C10H12N2O10Zn2 (P21/c): calculated and measured properties

Volume. Calculations give 9.57 Å³/atom with r²SCAN+rVV10. Measurements give 10.22 Å³/atom (293 K, diffraction).